GaTa (space group No. 65) by DFT-PBE (remark: without LO-TO splitting) => ω_max(Γ) 227 1/cm
AuSbO₂ (space group No. 166) by DFT-PBE => atomic volume 18.2 Å3/atom
SrAuSi₃ (space group No. 107), biaxially strained by +2.25% in the (001) plane by DFT-PBEsol => cell length a 4.478 angstrom, c 9.697 angstrom, ρ_calc 6.298 g cm⁻³, avg. NN distance r_NN 2.659 angstrom, minimum first-shell distance around Si 2.496 angstrom, longest Si–X distance (X = first-shell neighbor) 2.537 angstrom [measured: unstrained SrAuSi3 (I4mm): a = 4.409, c = 9.947 Å]
Rb₂N₂O₃Se₂S (space group No. 6), biaxially strained by +1.6% in the (001) plane by DFT-PBEsol => longest N–X distance (X = first-shell neighbor) 1.250 angstrom, out-of-plane strain normal to (001) -0.625 %
TaNb₄C₅ (space group No. 12), lattice parameters set to TaNb₄N₅ values by DFT-PBE => density of electronic states g(E) within roughly 0.2 eV on either side of the Fermi level 0.338 states/eV per atom
wurtzite cadmium selenide (space group No. 186) by PBE+D3(BJ) => c33 79.86 GPa, c44 11.50 GPa, Hill-averaged Poisson ratio 0.377, polycrystalline longitudinal elastic wave velocity v_l 3.520 km/s, polycrystalline transverse sound velocity 1.562 km/s, Debye temperature from elastic constants 171.1 K [measured: C33 = 83.66 GPa (hexagonal, class 6mm), C44 = 13.4 GPa, Poisson's ratio = 0.37, longitudinal speed of sound = 3.63 km/s, transverse speed of sound = 1.59 km/s, Debye temperature = 181 K]
Zn₂ZrTiO₆ (space group No. 12), +2% equibiaxial strain in (001), other strain components zero by DFT-PBEsol => directionally averaged hole effective mass (harmonic mean) 1.955 m_0
GeBiSbS₄ (space group No. 160) by DFT (LDA) (remark: doubtful: the gap is so narrow that the bands may be inverted) => directionally averaged hole effective mass (harmonic mean) 0.264 m_0
magnesium antimonide (space group No. 164) by r²SCAN+D3(BJ) => atomic volume 25.6 Å3/atom [measured: volume = 26.18 Å³/atom (diffraction)]
Ga₂AsSb (space group No. 115) by DFT-PBE => cell length a 4.241 angstrom, c 11.94 angstrom, ρ_calc 5.201 g cm⁻³, avg. NN distance r_NN 2.578 angstrom
TiVO₄ (space group No. 65) by DFT-PBEsol => atomic volume 10.0 Å3/atom
HfZrNb₂O₈ (space group No. 115) by DFT-PBE => ρ_calc 7.301 g cm⁻³, avg. NN distance r_NN 2.055 angstrom, cell length a 3.586 angstrom, c 10.32 angstrom, average Nb-site bond length (4 nearest neighbors) 2.043 angstrom
PbSi3C4 (space group P3m1), +0.75% uniaxial strain along [11-20] by GFN1-xTB (tight binding) (remark: without LO-TO splitting) => ω_max(Γ) 855 1/cm
zirconium ditelluride (space group No. 205) by HSE03 => calculated band gap E_g 0.00 eV
Ge₃Br₂I₄ (space group No. 164), biaxially strained by -2% in the (0001) plane by DFT (LDA) => E_strain 4.453 meV/atom, average in-plane stress (σ_xx + σ_yy)/2 (tensile > 0) -1.139 GPa
zinc-blende ZnS (space group F-43m), +2.4% biaxial strain in the (001) plane, other dimensions held by DFT-PBEsol => directionally averaged hole effective mass (harmonic mean) 0.346 m_0, E_strain 10.56 meV/atom, average in-plane stress (σ_xx + σ_yy)/2 (tensile > 0) 3.733 GPa [measured: unstrained ZnS (zincblende, F-43m): hole mass = 0.59 m_e (300 K)]
KAgSnF6 (space group F-43m) by PBE+D3(BJ) => Voigt–Reuss–Hill shear modulus 6.62 GPa, Young's modulus E in the Hill approximation 18.75 GPa, c11 67.06 GPa, c12 22.08 GPa, c44 1.95 GPa
RuNi₇Si₄ (space group No. 164) by PET-OMat-S (machine-learned potential) => c44 56.46 GPa, Hill-averaged Poisson ratio 0.362, polycrystalline longitudinal elastic wave velocity v_l 6.217 km/s, polycrystalline transverse sound velocity 2.891 km/s, Debye temperature from elastic constants 432.9 K
zinc germanium nitride (space group No. 156), lattice parameters set to ZnSiN₂ values by DFT-PBEsol => minimum optical phonon frequency ω_min at the Γ point (imaginary modes negative) 103.7 1/cm
GaAl5P6 (space group Cm) by GFN1-xTB (tight binding) => atomic volume 21.6 Å3/atom
CdZnTe2 (space group R3m) by DFT-PBEsol => atomic volume 31.0 Å3/atom
Ta2CrC3 (space group C2/m), on the lattice of Ta2WC3 by DFT-PBEsol => magnetization M 0.33 μ_B/atom
MoCoAl10 (space group R-3), -1% uniaxial strain along [1-100] by MACE-MPA-0 (machine-learned potential) => E_strain 0.603 meV/atom, axial stress under uniaxial loading (tensile positive) -1.323 GPa
MgZnO₂ (space group No. 8) by MACE-MPA-0 (machine-learned potential) => atomic volume 9.9 Å3/atom
Bi₂Te (space group No. 164) by PBE+D3(BJ) (remark: doubtful) => density of electronic states g(E) within roughly 0.4 eV on either side of the Fermi level 0.496 states/eV per atom
rhombohedral yttrium oxyfluoride (space group No. 166), +2.4% equibiaxial strain in (0001), other strain components zero by DFT-PBEsol => calculated band gap E_g 4.85 eV [measured: unstrained YOF (R-3m): band gap = 7.2 eV (powder)]
HgSnSe₂ (space group No. 166) by DFT-PBE => ρ_calc 7.647 g cm⁻³, avg. NN distance r_NN 2.956 angstrom, cell length a 4.198 angstrom, c 20.37 angstrom, average Hg-site bond length (6 nearest neighbors) 2.965 angstrom
CuSe (space group F-43m) by r²SCAN+D4 (remark: doubtful: it includes the strain energy of another functional's geometry) => formation energy per atom -0.17 eV atom⁻¹ [measured: CuSe (P63/mmc): formation enthalpy = -39.6 kJ/mol (at 298 K, by calorimetry)]
YScIn₂N₄ (space group No. 5) by rSCAN => calculated band gap E_g 1.21 eV
Al₄P₃As (space group No. 160), under uniaxial strain of +1% in the [11-20] direction, other dimensions fixed by DFT-PBEsol => directionally averaged hole effective mass (harmonic mean) 0.369 m_0, E_strain 0.929 meV/atom, axial stress under uniaxial loading (tensile positive) 1.476 GPa
Ca₂OI₂ (space group No. 65) by hybrid DFT (HSE06) => calculated band gap E_g 2.80 eV
Co₃Ni₂Si₁₀ (space group No. 12), under uniaxial strain of -3% in the [100] direction, other dimensions fixed by DFT-PBEsol => density of electronic states g(E) within roughly 0.4 eV on either side of the Fermi level 0.211 states/eV per atom, E_strain 12.28 meV/atom, axial stress under uniaxial loading (tensile positive) -10.77 GPa